## SrIn2CdCl6 [R3], on the lattice of CaIn2CdCl6
hybrid DFT (HSE06) results
calculated electronic band gap: 4.42 eV

## iron trigallide [P42/mnm, #136], +1.5% uniaxial strain along [100], other dimensions held
hybrid DFT (HSE06) results
calculated electronic band gap: 0.95 eV

## ordered Zr0.8Ti0.2Zn [P4/mmm, #123]
DFT (r2SCAN) results
mean atomic volume: 17.7 A^3/atom

## SnZn5S3TeSe2 [Cm]
DFT (r2SCAN) results
mean atomic volume: 23.7 A^3/atom

## infinite-layer SrCuO2 [P4/mmm]
MN15-L results
density of states N(E) averaged over approximately E_F ± 0.2 eV: 0.165 states/eV per atom
Fermi velocity averaged over the Fermi surface: 7.280 10⁵ m/s

## 2H-vanadium disulfide
rev-vdW-DF2 results
net spin moment: 0.25 Bohr magnetons per atom

## antimony telluride [R-3c, #167]
DFT (PBEsol) results
remark: doubtful: the cell is unstable against strain in DFT
single-crystal elastic constant C11: 37.37 GPa
single-crystal elastic constant C12: 37.40 GPa
single-crystal elastic constant C13: 37.34 GPa
single-crystal elastic constant C33: 54.75 GPa
single-crystal elastic constant C44: -3.90 GPa

## Al4Ga2P5As [Cm, #8]
PET-OMAD-S+D3(BJ) (machine-learned potential) results
mean atomic volume: 20.2 A^3/atom

## ScLa5As6 [C2/m, #12]
DFT (r2SCAN) results
ΔE_f: -1.77 eV atom⁻¹

## Sr4PBiS [I4mm], at 3 GPa
DFT-LDA results
calculated lowest direct band-gap energy E_dir: 0.552 eV

## calcium iridate [P6322, #182]
DFT (r2SCAN) results
a: 5.481 angstrom
lattice constant c: 5.192 angstrom
ρ_calc: 6.892 g/cc
average nearest-neighbor distance ⟨d_NN⟩: 2.092 angstrom
shortest bond length from Ca to its first coordination sphere: 2.367 angstrom
distance from Ca to its farthest first-shell neighbor: 2.367 angstrom

## Ru5Rh [C2/m]
r2SCAN+rVV10 results
density of states N(E) averaged over approximately E_F ± 0.4 eV: 0.856 states/eV per atom

## TaMoIr2Co4 [Cmmm], +0.75% uniaxial strain along [001]
DFT (PBEsol) results
net spin moment: 0.09 Bohr magnetons per atom

## TiLu3O [P4/mmm, #123], on the lattice of Gd3TiO
DFT (PBEsol) results
calculated electronic band gap: 0.00 eV

## Cs2TaSBr5 [I4mm]
hybrid DFT (HSE06) results
remark: doubtful
electron band mass: 1.49 m0

## Os4FeGa5 [P4/mmm], -0.8% biaxial strain in the (110) plane
PBEsol+DMFT results
maximum dynamically screened moment of a d shell in the paramagnetic state: 0.869 μ_B
largest instantaneous d-shell magnetic moment: 1.908 μ_B
effective mass enhancement: 1.374

## AgMgCl3 [P-31m, #162]
DFT (r2SCAN) results
electron band mass: 0.48 m0

## Bi2Zr3As [Cmcm, #63]
PET-OMAD-S (machine-learned potential) results
mean atomic volume: 22.5 A^3/atom

## V3Se [I-42m, #121]
PET-MAD-S 1.6 (machine-learned potential) results
mean atomic volume: 13.6 A^3/atom

## Fe2Rh8Zn2SnPb3 [I4/mmm], +0.8% uniaxial strain along [001]
PBEsol+DMFT results
maximum dynamically screened moment of a d shell in the paramagnetic state: 2.865 μ_B
largest instantaneous d-shell magnetic moment: 2.984 μ_B

## NbMnSr2O6 [I4/m, #87]
MACE-MPA-0 (machine-learned potential) results
lowest q = 0 optical phonon frequency ν_opt (minus sign if imaginary): 21.45 cm-1

## Al3CuRh4 [Pmmm, #47], at 1.5 GPa
hybrid DFT (HSE06) results
calculated electronic band gap: 0.00 eV

## VHfO4 [P-421m, #113]
PBEsol+SOC results
density of states N(E) averaged over approximately E_F ± 0.4 eV: 0.352 states/eV per atom
maximum local spin moment: 1.003 μ_B
maximum magnitude of the site-projected orbital moment: 0.025 μ_B

## Cd2Zn2S2SeTe [Ama2, #40]
PET-OMat-S (machine-learned potential) results
isotropic shear modulus μ (Hill approximation): 20.47 GPa
Hill-averaged Young's modulus: 54.01 GPa
maximum zone-centre phonon frequency ω_max of the modelled cell: 270.6 cm-1
energy relative to the ordered C2 structure: 15.11 meV/atom
isotropic Poisson ratio (VRH): 0.319
longitudinal sound velocity v_l (polycrystalline): 3.946 km/s

## BiGa2Sr2 [Cmmm, #65], +2% biaxial strain in the (001) plane
MS0 results
density of states N(E) averaged over approximately E_F ± 0.2 eV: 0.554 states/eV per atom

## PdBaP [P63/mmc, #194]
DFT (PBEsol) results
ρ_calc: 6.438 g/cc
average nearest-neighbor distance ⟨d_NN⟩: 2.725 angstrom
a: 4.164 angstrom
lattice constant c: 9.437 angstrom
mean distance d_avg of the 12 nearest atoms from the Ba site: 3.368 angstrom

## Al7P2AsSb4 [R3m]
DFT (r2SCAN) results
ΔE_f: -0.37 eV atom⁻¹

## CdPb6STe6 [R3m, #160], +1% biaxial strain in the (0001) plane
DFT (r2SCAN) results
strain-induced change in total energy: 1.273 meV/atom
average of the two in-plane principal stresses (tension taken as positive): 0.647 GPa

## PtNi3S6 [R3]
DFT (PBEsol) results
mean atomic volume: 15.0 A^3/atom

## stannite copper zinc germanium selenide, at 1 GPa
DFT (r2SCAN) results
mean atomic volume: 21.5 A^3/atom
experiment: Cu2ZnGeSe4 (I-42m) at ambient pressure: volume 21.73 Å³/atom (diffraction)

## MoCr4Al [F-43m], +0.75% uniaxial strain along [110]
DFT (r2SCAN) results
ρ_calc: 7.213 g/cc
average nearest-neighbor distance ⟨d_NN⟩: 2.508 angstrom
shortest bond length from Al to its first coordination sphere: 2.779 angstrom
distance from Al to its farthest first-shell neighbor: 2.922 angstrom
average lateral strain: -0.223 %

## ScSb3Se6 [R-3m, #166]
r2SCAN+rVV10 results
mean atomic volume: 26.6 A^3/atom